When rhombohedral graphite (C) (R-3m) is calculated with r²SCAN+rVV10, at 300 K with vibrations, the V(300 K) from r2SCAN with phonon contributions is 8.87 Å³ per atom. Experiment gives C (R-3m) a volume of 8.74 Å³/atom (diffraction).

We ran r²SCAN, at 300 K with vibrations on BeB2O4 (Cc) and found that its V(300 K) from r2SCAN with phonon contributions is 7.18 Å³ per atom.

When B2 NiAl (Pm-3m) is calculated with r²SCAN, at 300 K with vibrations, the V(300 K) from r2SCAN with phonon contributions is 11.89 Å³ per atom. In experiments on it, the volume is 11.96 Å³/atom (diffraction).

When L12 Ni3Sn (Pm-3m) is calculated with r²SCAN, at 300 K with vibrations, the V(300 K) from r2SCAN with phonon contributions is 12.70 Å³ per atom. Experiment gives it a volume of 13.03 Å³/atom (diffraction).

We ran r²SCAN+rVV10, at 300 K with vibrations on tetragonal GeIn2N4Zn (I-4) and found that its V(300 K) from r2SCAN with phonon contributions is 13.32 Å³ per atom.

We ran r²SCAN, at 300 K with vibrations on rhombohedral Ga2IrLi4 (R-3m) and found that its V(300 K) from r2SCAN with phonon contributions is 15.03 Å³ per atom.

When olivine-type Al2BeO4 is calculated with r²SCAN, at 300 K with vibrations, the V(300 K) from r2SCAN with phonon contributions is 8.23 Å³ per atom. Measurements on Al2BeO4 (Pnma) find a volume of 8.14 Å³/atom (diffraction).

We ran r²SCAN, at 300 K with vibrations on triclinic B20Th3Y5 (P1) and found that its V(300 K) from r2SCAN with phonon contributions is 12.98 Å³ per atom.

We ran r²SCAN, at 300 K with vibrations on cubic Fe24Zr5 (I-43m) and found that its V(300 K) from r2SCAN with phonon contributions is 13.77 Å³ per atom.

We ran r²SCAN+rVV10, at 300 K with vibrations on monoclinic ordered NiTe0.5S1.5 (P2_1) and found that its V(300 K) from r2SCAN with phonon contributions is 17.28 Å³ per atom.

When monoclinic ordered Ga1.5Al1.5O4 (Cm) is calculated with r²SCAN, at 300 K with vibrations, the V(300 K) from r2SCAN with phonon contributions is 11.04 Å³ per atom.

We ran r²SCAN, at 300 K with vibrations on VMoMn2Si2 (P-62m) and found that its V(300 K) from r2SCAN with phonon contributions is 13.26 Å³ per atom.

We ran r²SCAN, at 300 K with vibrations on rhombohedral B4NTi3 (R-3m) and found that its V(300 K) from r2SCAN with phonon contributions is 8.89 Å³ per atom.

When trirutile-type Al2O6Te is calculated with r²SCAN, at 300 K with vibrations, the V(300 K) from r2SCAN with phonon contributions is 9.72 Å³ per atom.

We ran r²SCAN, at 300 K with vibrations on cubic As4K6Mg3S12 (I-43d) and found that its V(300 K) from r2SCAN with phonon contributions is 28.76 Å³ per atom.

When tetragonal As2CaPd2 (I4/mmm) is calculated with r²SCAN, at 300 K with vibrations, the V(300 K) from r2SCAN with phonon contributions is 19.23 Å³ per atom.

We ran r²SCAN, at 300 K with vibrations on Be2SiO4 (R-3) and found that its V(300 K) from r2SCAN with phonon contributions is 8.91 Å³ per atom. When it is measured, the volume is 8.75 Å³/atom (298 K, diffraction).

We ran r²SCAN, at 300 K with vibrations on tetragonal AlFeN2 (P-4m2) and found that its V(300 K) from r2SCAN with phonon contributions is 10.88 Å³ per atom.

We ran r²SCAN, at 300 K with vibrations on hexagonal Cd3Ge3Nd2Zn3 (P-62m) and found that its V(300 K) from r2SCAN with phonon contributions is 20.83 Å³ per atom.

We ran r²SCAN, at 300 K with vibrations on tetragonal CoO4Ta (P-42_1m) and found that its V(300 K) from r2SCAN with phonon contributions is 10.28 Å³ per atom.

We ran r²SCAN, at 300 K with vibrations on zinc-blende ZnSe (F-43m) and found that its V(300 K) from r2SCAN with phonon contributions is 22.93 Å³ per atom. Measurements on it find a volume of 22.55 Å³/atom (diffraction).

When tetragonal La2N2Ni (I4/mmm) is calculated with r²SCAN, at 300 K with vibrations, the V(300 K) from r2SCAN with phonon contributions is 17.19 Å³ per atom.